Computed values

crystal; space group; case; experimental value; method; remark; result
Y3Pd2Si3; Cmcm, orthorhombic; -; -; r²SCAN+rVV10; -; magnetic moment 0.0 μB per atom
mackinawite (iron monosulfide); -; -; -; DFT-r2SCAN; or more; hole mass in the heaviest direction 50 mₑ
calcium metastannate (CaSnO3); Cmcm, orthorhombic; -; -; DFT-r2SCAN; -; magnetic moment 0.0 μB per atom
RbAcO2; P63/mmc, hexagonal; -; -; DFT-HSE06; -; volume 21 Å³ per atom
AcGaO; R-3m, rhombohedral; -; -; r²SCAN+rVV10; -; magnetic moment 0.0 μB per atom
strontium monofluoride (SrF); P4/nmm, tetragonal; -; -; DFT-r2SCAN; -; "phonon-limited resistivity at 300 K along the best direction in r2SCAN 4.97 μΩ cm; ratio of the highest to the lowest resistivity by direction in r2SCAN 72.00; phonon-limited resistivity at 77 K by Ziman's formula in r2SCAN 1.24 μΩ cm; rise of the phonon-limited resistivity with temperature at 300 K in r2SCAN 0.361 % per K; Drude lifetime of the electrons at 300 K in r2SCAN 64.2 fs; plasma energy in r2SCAN 3.21 eV"
LiGaH4; I41/a; -; -; DFT-r2SCAN; -; magnetic moment 0.0 μB per atom
TlCuTe; Pnma, orthorhombic; -; -; r²SCAN+rVV10; without LO-TO splitting; highest zone-center phonon 146 cm⁻¹
Ba2TiPoO6; Fm-3m, cubic; -; -; DFT-HSE06; -; calculated least direct gap 3.37 eV
Ca2Ni(CN2)N; P4/mbm; -; -; r²SCAN+rVV10; -; formation energy -0.7 eV per atom
KCuH2; C2/c, monoclinic; temperature: 600, bands: hse06, doping: 21; -; Boltzmann transport with scattering in proportion to the density of states (r²SCAN's bands fitted to HSE06's, with spin-orbit coupling); -; "Seebeck coefficient with 10²¹ electrons per cm³ at 600 K, with scattering in proportion to the density of states -23 μV/K; Seebeck coefficient with 10²¹ holes per cm³ at 600 K, with scattering in proportion to the density of states 126 μV/K"
Li2TiBr6; P-31m; gap: G0W0; -; the Bethe-Salpeter equation (on r²SCAN's bands); -; "binding energy of the lowest singlet exciton by the Bethe-Salpeter equation 0.906 eV; separation of the first bright exciton from the lowest singlet 79 meV; total oscillator strength of the first bright exciton 0.22 per nm³; best-polarised oscillator strength of the first bright exciton 0.7 per nm³; height of the lowest singlet exciton above the lowest triplet 161.4 meV"
TlPb3Se4; Pm-3m, cubic; -; -; DFT-r2SCAN; -; formation energy -0.6 eV per atom
SrPaN2; R-3m, rhombohedral; -; -; DFT-r2SCAN; -; "largest atomic moment 0.22 μB; magnetisation 0.00 T; size of the spin polarisation at Fermi level 0.0 %; lead of parallel spins over the best other order -6.3 meV per magnetic atom"
PbHgMo2S4; P-3m1, trigonal; -; -; DFT-r2SCAN; -; magnetic moment 0.0 μB per atom
lead metatantalate (PbTa2O6); P4/m, tetragonal; -; -; HSE06, of the electrons alone, at long wavelengths; -; "refractive index 2.187; birefringence 0.062"
MoTeO5; Pc; no spin; -; r²SCAN+rVV10; -; volume 14 Å³ per atom
La4MgO6Te; P4/mmm, tetragonal; -; -; DFT-r2SCAN; or more; "electron mass in the heaviest direction 50 mₑ; hole mass in the heaviest direction 50 mₑ"
NdZn; Pm-3m, cubic; -; -; DFT-r2SCAN; -; "density 7.05 g/cm³; energy above competing phases -17 meV/atom; states at Fermi level 1.04 per eV per atom"
InTeI; P21/c; -; -; derived from perturbation theory for the dielectric response (r²SCAN); -; birefringence within the layers 0.112
arsenopyrite-type FeAsTe; -; -; density 7.98 g/cm³ (arsenopyrite type, 298 K, X-ray density); DFT-r2SCAN; -; "density 7.98 g/cm³; energy above competing phases -4 meV/atom; cohesive energy 3.38 eV/atom"
CdSiSe2S; C2221, orthorhombic; -; -; DFT-HSE06; -; calculated least direct gap 3.25 eV
Na4BaSb2; R-3m, rhombohedral; -; -; r²SCAN+rVV10; -; magnetic moment 0.0 μB per atom
CsLiTlVO4; Cmc21; -; -; DFT-HSE06; -; calculated band gap 5.2 eV
SrPb(CN2)2; Pmc21, orthorhombic; -; -; DFT-r2SCAN; -; "density 4.59 g/cm³; energy above competing phases 40 meV/atom; cohesive energy 5.33 eV/atom"
lead bromide fluoride (PbBrF); P-6m2, hexagonal; -; PbBrF (P4/nmm): volume 22.10 Å³/atom (diffraction); DFT-r2SCAN; -; volume 23 Å³ per atom
VO2F; Cc; -; -; r²SCAN, of the electrons alone, at long wavelengths; -; "birefringence 0.503; refractive index 2.090"
Ca2SnI6; R-3, rhombohedral; -; -; r²SCAN+rVV10; -; volume 40 Å³ per atom
K2FeGaTe4; I-42m, tetragonal; -; -; r²SCAN+rVV10; -; formation energy -0.7 eV per atom
Tl2I3Br; I4mm, tetragonal; -; -; DFT-r2SCAN; -; static dielectric constant 22
GaAsO4; I-4; -; -; DD-RSH-CAM with spin-orbit coupling; -; calculated band gap 8.7 eV
BiInSe3; R-3m; -; -; DFT-HSE06; -; calculated least direct gap 0.83 eV